With DFT-PBEsol, we obtain for the (110) surface of CoCu2 [C2/m] (4.7 Å film) an average nearest-neighbour interatomic distance of 2.352 Å, a separation of the film's two opposite outermost atomic planes of 3.677 Å and a shortest interatomic distance of 2.230 Å. With DFT-PBE, we obtain for a (11-20) slab of TaAl [P-6m2] (film thickness 7.3 Å) an average nearest-neighbour interatomic distance of 2.775 Å, a separation of the film's two opposite outermost atomic planes of 5.676 Å and a shortest interatomic distance of 2.732 Å. With HSEsol, we obtain for the (100) surface of Al2AsSb [P-4m2] (14.8 Å film) an IP of 5.38 eV. Calculations on a neutral P vacancy (site 2 of 2) in Ga4P3As [Amm2] (cell size N_atoms = 32) with DFT-r2SCAN (remark: doubtful: the moment doesn't fit the electron count, so bands are partly filled on this k-mesh) yield a total magnetization of the cell of 0.889 μB and a maximum atom-resolved spin moment of 0.075 μB. With MACE-MPA-0 (machine-learned potential), we obtain for Si3GeSn2 [P3m1] (remark: without LO-TO splitting) an ω_max(Γ) of 379 cm-1. Calculations on a (110) slab of anatase hafnium(IV) oxide (film thickness 4.2 Å) with BLYP yield an E_vac − E_CBM of 2.05 eV. Experiment gives HfO2 (phase not stated) an electron affinity of 2.7 eV. Calculations on MgZn2O3 [Imm2] with HSE06@PBE yield a calculated energy band gap of 3.26 eV. As measured, MgZn2O3 (alloy, P63mc) has a band gap of 3.99 eV (film, optical transmission). Calculations on a neutral N vacancy in wurtzite gallium mononitride [P63mc] (cell size N_atoms = 36) with PBE+D3(BJ) (remark: doubtful) yield a total magnetization of the cell of 0.389 μB and a maximum atom-resolved spin moment of 0.050 μB.